Within DFT-PBEsol, Li2RaGeSe4 in I-42m (-0.8% [100] uniaxial strain) is found to have a computed lowest direct band-gap energy E_dir of 1.305 eV.
Pd3Ni3GeSi5 in P4mm was studied in DFT-PBEsol, where its D(E) averaged from about 0.4 eV below to about 0.4 eV above EF equals 0.298 states/eV per atom.
Within HSE06+D3, CH4 (methane) in I-43m (under 1.5 GPa) is found to have a conduction-band effective mass of 0.63 m_0.
palmierite-type strontium orthovanadate (+0.75% [1-100] uniaxial strain) was studied in MACE-MPA-0 (machine-learned potential), where its V/N equals 14.8 Å³ per atom. As measured, unstrained Sr3V2O8 (R-3m) has a volume of 14.10 Å³/atom (diffraction).
Within DFT-r2SCAN, InGa2BAs4 in R3m is found to have an a of 3.942 Å, a unit-cell parameter c of 39.08 Å, a crystallographic density Dx of 5.350 g/cm^3 and an average nearest-neighbor distance ⟨dNN⟩ of 2.342 Å.
Within DFT-r2SCAN, RbMnSb in P4/nmm (in the unit cell of RbMnBi) is found to have a magnetic moment per atom of 1.67 μ_B/atom.
Ba3SrCu2O6 in C2 was studied in DFT (LDA) (remark: doubtful: it includes the strain energy of another functional's geometry), where its formation energy from the elements equals -2.41 eV atom⁻¹.
Within HSEsol, HfRu2TiN2 in Pm is found to have a computed bandgap of 0.00 eV.
Within DFT-PBEsol, InF3 in R-3c (-3% biaxial strain in the (0001) plane, other dimensions held) is found to have a computed bandgap of 4.24 eV. When unstrained InF3 (R-3c) is measured, the band gap is 8.2 eV.
NaScSn2O6 in P4/mmm was studied in DFT-r2SCAN, where its computed lowest direct band-gap energy E_dir equals 2.826 eV.
Pt4Ni2Pd3 in Immm was studied in DFT-PBEsol, where its computed bandgap equals 0.00 eV.
TiSe in Pnma (-1.2% biaxial strain in the (001) plane) was studied in SevenNet-0 (machine-learned potential), where its E_strained − E_unstrained equals 2.027 meV per atom and its average in-plane stress (σxx + σyy)/2 (tensile > 0) equals -1.552 GPa.
CaS2O7 (calcium pyrosulfate) in P-1 was studied in AM05 (remark: doubtful: it includes the strain energy of another functional's geometry), where its formation energy from the elements equals -1.74 eV atom⁻¹.
Within r2SCAN+D3(BJ), C4S6 in P2_1/c (under 3 GPa) is found to have a V/N of 16.2 Å³ per atom.
CsLi3S2 in P-4m2 was studied in DFT-r2SCAN, where its V/N equals 23.7 Å³ per atom.
V2Ni2Au in P4/mbm was studied in SevenNet-l3i5 (machine-learned potential), where its V/N equals 13.4 Å³ per atom.
HoKSe2 in R-3m was studied in PET-OMat-S (machine-learned potential), where its shear modulus (VRH average) equals 23.24 GPa, its Hill Young's modulus EH equals 57.49 GPa, its stiffness matrix element C11 equals 75.31 GPa, its stiffness matrix element C12 equals 20.80 GPa, its stiffness matrix element C13 equals 19.54 GPa and its stiffness matrix element C33 equals 59.46 GPa.
TiNb3B4 in Pmm2 was studied in vdW-DF3-opt1, where its V/N equals 11.1 Å³ per atom.
Within DFT-PBEsol, Na2LiVH6 in Fm-3m is found to have a crystallographic density Dx of 1.813 g/cm^3, an average nearest-neighbor distance ⟨dNN⟩ of 1.952 Å, an a of 7.384 Å and an average V-site bond length (6 nearest neighbors) of 1.768 Å.
Within DFT-PBEsol, Ga2SiSe in Pmm2 is found to have a V/N of 23.3 Å³ per atom.
TiOsFeAl in F-43m (+3.6% biaxial strain parallel to (001), zero out-of-plane strain) was studied in HSE12s, where its computed bandgap equals 0.00 eV.
W6Os7 in R-3m was studied in PET-OMat-S (machine-learned potential), where its lowest optical phonon frequency at Γ (imaginary shown as negative) equals -46.76 cm⁻¹.
Within DFT-PBEsol, SiGe5 in P2_1/m (remark: doubtful: the gap is so narrow that the bands may be inverted) is found to have a hole eff. mass (directional harmonic avg.) of 0.065 m_0.
Mg2RhCuO6 in R3 (uniaxial ε_[11-20] = +3%, ε⊥ = 0) was studied in DFT-r2SCAN (remark: doubtful: the average over energy may be far from the value at the Fermi level itself, and can even change the other way), where its D(E) averaged from about 0.2 eV below to about 0.2 eV above EF equals 0.594 states/eV per atom.
Within DFT-HSE06, MgAg2TeSe4 in Cmmm is found to have a computed bandgap of 0.00 eV.
Within WC, MnZn6 in Cmmm is found to have a magnetic moment per atom of 0.37 μ_B/atom.
Cu2Sb-type MnAlGe in P4/nmm (-2.25% biaxial strain in the (001) plane) was studied in DFT-PBEsol, where its computed bandgap equals 0.00 eV. When unstrained MnAlGe (P4/nmm) is measured, the band gap is 0 eV (metallic, no gap).
K2Tl3 in I4/mmm was studied in PET-OMat-S (machine-learned potential), where its formation energy from the elements equals -0.08 eV atom⁻¹.
Within HSE06+D3, In7GaSe4S4 in P3m1 (+0.75% [0001] uniaxial strain) is found to have a V/N of 28.1 Å³ per atom.
Sn3Ge6C in R3m was studied in PET-OMAD-S (machine-learned potential) (remark: without LO-TO splitting), where its top zone-centre optical mode equals 524 cm⁻¹.
SrSnSe2 in Cm was studied in GLLB-SC, where its hole eff. mass (directional harmonic avg.) equals 0.161 m_0.
Within DFT-r2SCAN, In5AlP4Sb2 in Pmm2 is found to have a V/N of 27.6 Å³ per atom.